Calculated properties

formula, symmetry, functional, remark, static dielectric constant κ, experiment
chalcopyrite AgGaSe2, No. 122, r2SCAN meta-GGA, -, 11, "static permittivity 8.94 (in the basal plane, 300 K, infrared)"
thortveitite-type Mn2P2O7, No. 12, revPBE, -, 16, "static permittivity 7.34 (powder, microwave dielectric measurement)"
grossular garnet Ca3Al2Si3O12, -, RPBE, -, 10, "static permittivity 8.53 (grossular, 298 K)"
PbO, P4/nmm, r²SCAN+D4, -, 16, static permittivity 25.9 (tetragonal)
NaBrO3, No. 198, RPBE, -, 7, "static permittivity 5.7 (298 K, unclamped, at 1 kHz)"
Nd2Ti2O7, P21, RPBE, -, 44, "static permittivity 36 (ceramic, at 9.1 GHz)"
MgAl2O4 spinel, -, BLYP, -, 9, static permittivity 8.18 (spinel)
Bi4Ge3O12, No. 220, r²SCANh, -, 15, "static permittivity 16 (cubic, single crystal, unclamped)"
rocksalt RbI, No. 225, B3LYP, -, 6, static permittivity 4.94 (rock salt)
DyFeO3, No. 62, revPBE+D3, -, 46, "static permittivity 24.2 (along b, 2 K, LCR meter at 27 kHz)"
BaNiF4, Cmc21, PBE+U, -, 12, -
Ba2GdNbO6 double perovskite, No. 87, "r²SCAN+rVV10, with HSE06's ε∞", -, 42, static permittivity 40 (Hakki-Coleman resonator)
ZnMoO4, No. 2, r²SCANh, -, 8, "static permittivity 8.67 (ceramic, microwave frequency)"
zincochromite (ZnCr2O4), -, DFT-LDA, -, 12, -
chlorargyrite (AgCl), -, GGA-PBEsol, -, 12, "static permittivity 11.2 (298 K, at 1 MHz)"
tremolite Ca2Mg5Si8O22(OH)2, -, B3LYP, -, 7, static permittivity 7.6 (tremolite)
ZrSiO4, I41/amd, r2SCAN meta-GGA, -, 12, static permittivity 12 (tetragonal)
Bi2O2Se, I4/mmm, r²SCAN+rVV10, -, 237, static permittivity 150 (along c)
InI, No. 63, r²SCAN+rVV10, -, 44, static permittivity 25.7
CaTe2O5, No. 14, r²SCAN+D3, -, 13, "CaTe2O5 (phase not stated): static permittivity 19.3 (ceramic, at 10 GHz)"
1T-ZrS2, P-3m1, RPBE, it relaxed far from the starting structure, 33, "static permittivity 34.5 (CdI2 type, in the basal plane, 298 K, infrared reflectance)"
CaV2O6, C2/m, revPBE+D3, it relaxed far from the starting structure, 20, "static permittivity 10.2 (ceramic, microwave frequency)"
scheelite-type EuWO4, -, DFT-LDA, -, 24, "static permittivity 7.3 (scheelite type, at 450 kHz)"
Ba3MgTa2O9, No. 164, revPBE, -, 40, "static permittivity 25 (complex perovskite, ceramic, microwave frequency)"